[revPBE] ZrHfO4 in P2_1/m, monoclinic, neutral vacancy on the Hf sublattice, 24-site supercell, all Δμ = 0 relative to the elemental phases (remark: doubtful: it includes the strain energy of another functional's geometry): ΔE_f = 15.43 eV
[HSE06] 2H graphite (C), two-dimensional structure, 2L (remark: doubtful): vacuum work function = 4.34 eV; vs experiment: C (P63/mmc): work function = 4.8 eV (film, 7 layers, Kelvin probe force microscopy in ultra-high vacuum)
[LDA] SnVSe4 in C2/m, monoclinic: mean density of states in a window of roughly ±0.2 eV centred on E_F = 0.606 states/eV per atom, degree of spin polarisation around E_F = 11.94 %, maximum local spin moment = 0.385 μ_B
[r²SCAN] B1 AgCl(001) surface, slab thickness = 11.2 Å: calculated VBM–CBM gap = 1.63 eV; vs experiment: bulk AgCl (Fm-3m): band gap = 3.25 eV
[PBE] MgGeSi2N4 in I-4, tetragonal: average volume per atom = 11.6 Å³ per atom
[r2SCAN+rVV10] AlScInN3 in P3m1, trigonal, neutral Al antisite on the In site, 24-site supercell, all Δμ = 0 relative to the elemental phases (remark: doubtful: it includes the strain energy of another functional's geometry): ΔE_f = -2.37 eV
[PET-OMAD-S (machine-learned potential)] Ga2In3N5 in Cm, monoclinic: average volume per atom = 13.7 Å³ per atom
[LDA] CdHgCs4Te2 in R-3m, rhombohedral, neutral Cd antisite on the Hg site, -2% equibiaxial strain in (0001) ∥ cubic {111}, supercell size: 32 atoms, pure elemental reservoirs (remark: doubtful: it includes the strain energy of another functional's geometry): ΔE_f = 0.60 eV
[rev-vdW-DF2] WMo3Se2Te6 in Pmm2, Fe substituting for Mo (next to 6 Te), 1 in 6: lattice parameter along the a axis = 3.486 Å, lattice constant b = 13.77 Å, lattice parameter c = 6.007 Å, ⟨d⟩ from the doped site to its 6 NNs = 2.646 Å, volume change per atom = -0.677 %
[PBE+D3(BJ)] Janus PtSSe, two-dimensional structure, 2L: cleavage energy E_cl = 0.71 J/m²
[r²SCAN] NbTiO4(100) surface in I-4m2, tetragonal, slab thickness = 7.9 Å (remark: doubtful: it includes the strain energy of another functional's geometry): γ_surf = 0.80 J/m²
[LDA] 2H-SiC(10-10) surface in P6_3mc, hexagonal, 8.0 Å layer with hydrogen surface passivation: ionization potential (IP) = 5.11 eV
[PET-OMAD-S (machine-learned potential)] Zr2Hf2N3 in R3m, rhombohedral, neutral Zr antisite on the Hf site (site 1 of 2), 28-site supercell, all Δμ = 0 relative to the elemental phases: ΔE_f = 0.02 eV
[LDA] SnSiGe2 in P-4m2, tetragonal: K_0 = 69 GPa
[PBE] GaInO3 in R3c, rhombohedral: lattice parameter along the a axis = 5.323 Å, lattice parameter c = 14.03 Å, crystal density = 6.731 g/cm^3, mean nearest-neighbour distance = 1.998 Å, mean interatomic distance between gallium and its 6 nearest neighbouring atoms = 2.054 Å
[SevenNet-l3i5 (machine-learned potential)] AlGaIn2P4 in R3m, rhombohedral, neutral Al antisite on the In site (site 2 of 2), 32-site supercell, all Δμ = 0 relative to the elemental phases: ΔE_f = -0.98 eV